How well do first-principles methods describe lead barysilite (Pb3Si2O7)?

Lattice constant a
- calculated, PBEsol: 10.14 Å
- expt.: 10.126 Å
- expt.: 10.13 Å (powder, Guinier X-ray diffraction)